compound	space group	case	expt.	method	remark	result
SnZnPAs	I212121, orthorhombic	-	-	HSE06	-	calculated density 4.994 g cm⁻³; mean nearest-neighbour (NN) spacing 2.456 Å; a 5.759 Å; lattice parameter b 5.786 Å; lattice constant c 11.58 Å; Zn–neighbour distance averaged over the 4 closest atoms 2.442 Å
TaAu3Se4	P-43m, cubic	-	-	r2SCAN	-	hole effective mass (harmonic mean over directions) 0.432 m₀; shear modulus (VRH average) 16.41 GPa; isotropic Young's modulus in the Voigt–Reuss–Hill (VRH) scheme 42.22 GPa; elastic modulus C11 62.94 GPa; elastic modulus C12 17.89 GPa
AlAg8	I4/mmm, tetragonal	-	-	GFN1-xTB (tight binding)	-	lowest optical-branch frequency at the BZ center (negative for an imaginary mode) 77.12 cm⁻¹
GaSr3PO3	P63/mmc, hexagonal	-	-	PBEsol	doubtful	hole effective mass (harmonic mean over directions) 1.016 m₀
Rb2LiSb	F-43m	-	-	HSE06	-	V/N 34 A^3/atom
caesium lead bromide	R-3c, rhombohedral	-	CsPbBr3 (orthorhombic, Pnma): density 4.86 g/cm³	HSE06	-	a 8.456 Å; lattice constant c 20.12 Å; calculated density 4.637 g cm⁻³; mean nearest-neighbour (NN) spacing 3.146 Å
copper chromium diselenide	R3m, rhombohedral	at 5 GPa	-	MACE-MPA-0 (machine-learned potential)	without LO-TO splitting	highest-frequency Γ mode without LO–TO splitting 271 cm⁻¹
stannite-type MnCu2GeSe4	-	-	MnCu2GeSe4 (Pmn21): band gap 1.48 eV	HSE06	-	theoretical band-gap energy 1.0 eV
GaCdIr2	P4/mmm, tetragonal	-	-	HSE06	-	theoretical band-gap energy 0.0 eV
IrPt	Pmmn, orthorhombic	-	Ir0.5Pt0.5 (fcc solid solution, Fm-3m): bulk modulus 321 GPa (300 K, synchrotron XRD in diamond anvil cell)	PBEsol	-	bulk modulus B 335 GPa
Sr2CdO3	Immm	-	-	PBEsol	-	θD from the mean sound velocity 364.7 K
CuTiSiP	P4/nmm, tetragonal	-	-	PBEsol	-	heat of formation -0.7 eV/atom
Zn2AlBiO6	R3	-	-	r2SCAN	-	V/N 11 A^3/atom
RuAsSe	P21/c, monoclinic	-	-	PET-MAD-S 1.6 (machine-learned potential)	-	V/N 18 A^3/atom
CdInScSe3	Cmcm, orthorhombic	-	-	AM05	-	V/N 25 A^3/atom
Pd5Ge	C2/m	on the lattice of Cu5Ge	-	HISS	-	electronic DOS in a window of about ±0.2 eV centered on the Fermi energy 0.385 states/eV per atom
GaCu2Ag	P-6m2, hexagonal	-	-	LDA	-	heat of formation 0.0 eV/atom
Ta3In	P4/mmm	-	-	r2SCAN	-	electronic DOS in a window of about ±0.2 eV centered on the Fermi energy 0.515 states/eV per atom; ⟨vF⟩ 4.206 10⁵ m/s
cobalt distannide	Fm-3m, cubic	-	-	PBEsol	-	electronic DOS in a window of about ±0.4 eV centered on the Fermi energy 0.581 states/eV per atom; highest Γ-point phonon frequency of the simulation cell 200.2 cm⁻¹
fluorite-type SrCl2	Fm-3m	-3% biaxial strain in the (001) plane	unstrained SrCl2 (Fm-3m): thermal conductivity 2.3 W/(m K) (300 K), thermal conductivity 2.2074 W/(m K) (ceramic, 299.01 K, hot pressed with 3 vol% TiO2, corrected for TiO2 and radiation, radial heat flow)	PBEsol	-	lowest optical-branch frequency at the BZ center (negative for an imaginary mode) 155.6 cm⁻¹; directionally averaged lattice thermal conductivity κL at 300 K 3.856 W/(m·K); κ_lat ⊥ c at 300 K 3.972 W/(m·K); c-axis κ_lat at 300 K 3.624 W/(m·K); orientation-averaged phonon thermal conductivity at 300 K for isotopically pure material 3.893 W/(m·K)
YSeI	Pmmn, orthorhombic	-3% biaxial strain in the (001) plane, other dimensions held	-	LDA	-	elastic strain energy 20.66 meV atom⁻¹; average in-plane stress (σxx + σyy)/2 (tensile > 0) -3.632 GPa
CoGa2	P4/mmm	+1% biaxial strain in the (110) plane	-	rev-vdW-DF2	-	electronic DOS in a window of about ±0.2 eV centered on the Fermi energy 0.565 states/eV per atom; ⟨vF⟩ 5.143 10⁵ m/s; elastic strain energy 1.846 meV atom⁻¹; average in-plane stress (σxx + σyy)/2 (tensile > 0) 2.148 GPa
V2RbCsN4	F-43m, cubic	+1% uniaxial strain along [110]	-	r2SCAN	-	elastic strain energy 0.701 meV atom⁻¹; uniaxial stress (tension positive) 1.272 GPa
Al6PAs5	C222, orthorhombic	-	-	r2SCAN	without LO-TO splitting	highest-frequency Γ mode without LO–TO splitting 423 cm⁻¹
Al2Mg2Te4Se	P-3m1, trigonal	+1% uniaxial strain along [1-100]	-	r²SCAN+D3(BJ)	without LO-TO splitting	highest-frequency Γ mode without LO–TO splitting 416 cm⁻¹
NiLaAs	I41md, tetragonal	on the lattice of LaPtAs	-	PBEsol	-	electronic DOS in a window of about ±0.2 eV centered on the Fermi energy 0.583 states/eV per atom
AuPt2	Fmmm, orthorhombic	-	-	EAM (force field)	-	highest Γ-point phonon frequency of the simulation cell 147.5 cm⁻¹
Ga2Al2N3As	Pmm2	-	-	LAK	-	theoretical band-gap energy 0.0 eV
TaRhPt	P63/mmc	-	-	PBEsol	-	ρ0λ within the basal plane 26.93 10⁻¹⁶ Ω m²; c-axis resistivity–mean free path product 25.18 10⁻¹⁶ Ω m²; Poisson's ratio from the Hill-averaged bulk and shear moduli 0.368; speed of sound (longitudinal, polycrystalline) 4.707 km/s; transverse wave speed cT in a polycrystalline solid 2.151 km/s; θD from the mean sound velocity 290.6 K
Pb3Sn3SeS5	Cm	+0.75% biaxial strain in the (100) plane	-	LDA	-	elastic strain energy 0.663 meV atom⁻¹; average in-plane stress (σxx + σyy)/2 (tensile > 0) 0.556 GPa
CuPS3	P42/mnm, tetragonal	+3.6% uniaxial strain along [001]	-	PET-MAD-S 1.6 (machine-learned potential)	-	V/N 21 A^3/atom
InW3	Pm-3n, cubic	-	-	HSE12s	-	bulk modulus B 266 GPa